formula	space group	system	theory	remark	calculated band gap [eV]	lab value
Sr2RuNbO6	No. 87	-	GGA-PBE	-	0.0	-
graphite (carbon)	No. 194	-	GGA-PBE	-	0.0	band gap = 0.0 eV (graphite, 0 K)
wurtzite cadmium selenide	No. 186	-	RPBE	-	0.6	band gap = 1.74 eV (300 K)
ordered Mg0.75Zn0.25O	No. 65	-	PW91	-	3.5	-
ordered Cd0.75Zn0.25S0.5Se0.5	No. 35	-	r2SCAN+D3(BJ)	-	1.4	-
WSeS	P-6m2	+2.4% biaxial strain in the (0001) plane, other dimensions held	PBE+D3(BJ)	-	0.5	WSeS (P3m1): optical gap = 1.84 eV (film, 1 layer, photoluminescence band centre)
HfZrSSe3	P3m1	-0.75% biaxial strain in the (0001) plane	r²SCAN	-	0.4	-
SnGeSi4As8	Pm	-	r2SCAN+rVV10	-	0.0	-
Sr2CrN3	No. 2	at a pressure of 12 GPa	MS2	-	1.0	-
Si2C3	R3m	at 3 GPa	GGA-PBE	-	0.0	-
Ti2TaHfSi4	No. 47	-	GGA-PBEsol	-	0.0	-
K2PNO6	No. 6	-	r²SCAN	-	3.6	-
YScV2Si4S4	I4mm	+0.8% biaxial strain in the (001) plane	LDA	-	0.0	-
Li2InCd	No. 225	at a pressure of 2 GPa	LDA	-	0.0	-
ordered Sn0.5Ge0.5Bi2Te4	-	sheet, uniaxial ΔL/L0 = +2% along the in-plane direction orthogonal to a shortest lattice vector	HSEsol	doubtful: the k-points may have missed a band edge, or a crossing of bands	0.4	-
4H-tin(IV) sulfide	-	-	HSE	-	1.9	band gap = 2.22 eV (4-layer polytype, optical absorption)